DFT results

| Formula | Symmetry | Functional | Average volume per atom [Å³/atom] | experiment |
|---|---|---|---|---|
| barium hafnium zirconium oxide Ba2HfZrO6 | No. 123 | DFT-PBEsol | 14.5 | - |
| galena (PbS) | Fm-3m | DFT (LDA) | 24.5 | volume = 25.86 Å³/atom (120 K, diffraction) |